Calculated properties

## monoclinic Pt-Ni compound Pt2Ni3(001) slab (C2/m), slab thickness = 12.6 Å
vdW-DF-cx results
magnetic moment: 0.58 μB per atom

## MgZn3Si4N8 (P1)
GGA-PBEsol results
me*: 0.34 m0

## rhombohedral chromium zinc telluride CrZnTe2 (R-3m)
PET-OMat-S (machine-learned potential) results
remark: not the ground state
VRH shear modulus G: 18.94 GPa
modulus of elasticity (Hill average): 50.52 GPa
elastic stiffness coefficient c11: 82.17 GPa
elastic stiffness coefficient c12: 34.53 GPa
elastic stiffness coefficient c13: 38.57 GPa
elastic stiffness coefficient c33: 69.32 GPa

## Ge4H, sheet
GGA-PBE results
conduction band minimum below the vacuum level: 4.22 eV

## orthorhombic Pb3SSe2(001) slab (Immm), slab thickness = 6.4 Å
DFT-LDA results
WF: 4.72 eV

## tetragonal ordered Hf0.5Zr0.5GeO4 (I-4), neutral point defect V_Ge (site 1 of 2), 24-site supercell
GGA-PBE results
average outward movement of the atoms coordinating the defect site: 0.185 Å
max. displacement of host atoms: 0.200 Å

## monoclinic ordered Sb2Se0.5Te2.5 (P2/m), ultrathin sheet, 3-layer-thick film
MACE-MPA-0+D3(BJ) (machine-learned potential) results
cleaving energy: 0.48 J/m2

## LiPt2Sn (P63/mmc), (10-10) surface, 3.9 Å film
GGA-PBE results
surface energy γ: 1.20 J/m2

## trigonal ordered In0.5Ga0.25Al0.25P (P3m1), neutral point defect Ga_i, 32-atom host supercell, chemical potentials taken from the elemental phases
r²SCAN results
remark: doubtful: it includes the strain energy of another functional's geometry
formation energy: 3.06 eV

## trigonal GaInNSb(11-20) slab (P3m1), slab thickness = 5.8 Å
GGA-PBEsol results
WF: 4.66 eV

## hexagonal Li-Bi compound Li3Bi(0001) slab (P6_3/mmc), slab thickness = 4.2 Å
SCAN results
conduction band minimum below the vacuum level: 1.91 eV

## rhombohedral ordered SnSe0.5Te0.5(11-20) slab (R-3m), slab thickness = 8.7 Å
GGA-PBEsol results
conduction band minimum below the vacuum level: 4.03 eV

## monoclinic B2PN (Cm)
MACE-MPA-0 (machine-learned potential) results
formation energy per atom: -0.28 eV/atom

## ordered Sb2S1.5Te1.5, neutral point defect S_Sb (next to 2 S and 4 Te) in a sheet, 20-atom host supercell, chemical potentials taken from the elemental phases
r²SCAN+SOC results
remark: doubtful: it includes the strain energy of another functional's geometry
formation energy: 0.94 eV

## rhombohedral zinc thallium gallium oxide ZnTlGaO4(11-20) slab (R3m), slab thickness = 8.5 Å
GGA-PBEsol results
conduction band minimum below the vacuum level: 5.42 eV

## rhombohedral CsAsF6 (R-3)
DFT-LDA results
calculated band gap: 5.49 eV

## Ti4FeCo5Ga2 (Amm2)
GGA-PBE results
crystal density: 7.281 g/cc
average nearest-neighbor distance ⟨dNN⟩: 2.457 Å
lattice parameter along the a axis: 7.610 Å
lattice parameter b: 4.881 Å
unit-cell edge length c: 8.368 Å
average bond length from Fe to its 12 closest atoms: 2.617 Å

## corundum-type Ti2O3(0001) slab (R-3c), slab thickness = 4.7 Å
revPBE results
electronic density of states near the Fermi level (within about 0.2 eV): 0.661 states/eV per atom

## hexagonal magnesium sulfide MgS(10-10) slab (P6_3mc), slab thickness = 7.0 Å
GGA-PBE results
surface energy γ: 0.58 J/m2

## cubic calcium silicide CaSi2 (P4_332), neutral point defect Ca_Si, supercell of 24 atoms, under silicon-rich conditions
DFT-LDA results
remark: doubtful: it includes the strain energy of another functional's geometry
formation energy: 1.98 eV

## monoclinic cobalt nickel silicide CoNi3Si4(001) slab (P2_1/m), slab thickness = 7.7 Å
GGA-PBE results
surface energy γ: 1.92 J/m2

## monoclinic silver indium bismuth oxide Ag3In2BiO6 (C2/m)
revPBE+D3(BJ) results
atomic volume: 16.0 Å3/atom

## hexagonal MoSiC2 (P6_3mc), neutral point defect V_Mo, 32-atom host supercell, chemical potentials taken from the elemental phases
SevenNet-0 (machine-learned potential) results
formation energy: 3.92 eV

## FeB-type LaSi (Pnma), (010) surface, 5.9 Å film
GGA-PBEsol results
average nearest-neighbor distance ⟨dNN⟩: 2.753 Å
slab thickness d between the centres of the outermost atoms: 4.060 Å
shortest interatomic distance: 2.392 Å

## rhombohedral Au-Ag compound AuAg3(11-20) slab (R-3m), slab thickness = 4.3 Å
GGA-PBEsol results
remark: doubtful
electronic density of states near the Fermi level (within about 0.2 eV): 0.277 states/eV per atom

## gamma-MoC (P-6m2), neutral point defect V_C, 36-site supercell
r²SCAN results
electronic density of states near the Fermi level (within about 0.4 eV): 0.241 states/eV per atom

## hexagonal PbFCl(11-20) slab (P6_3/mmc), slab thickness = 4.3 Å
r²SCAN results
conduction band minimum below the vacuum level: 2.66 eV

## monoclinic Zn4MgLi3Ca2Ba2 (Pm)
GGA-PBE results
atomic volume: 25.7 Å3/atom

## GaGeTe, neutral point defect V_Te in a sheet, 24-site supercell
GGA-PBEsol results
remark: doubtful
ionization potential (IP): 4.74 eV

## orthorhombic barium aluminum silicide Ba3Al2Si2(100) slab (Immm), slab thickness = 6.4 Å
MACE-MPA-0 (machine-learned potential) results
surface energy γ: 0.66 J/m2

## rhombohedral MoS2, ultrathin sheet, 4-layer-thick film
PBE+D3(BJ) results
cleaving energy: 0.55 J/m2

## cubic Si(001) slab (Ia-3), d_slab = 10.0 Å, hydrogen termination
HSE results
calculated band gap: 0.95 eV
experimental value: bulk Si (Ia-3): band gap = 0.03 eV (far-infrared transmission)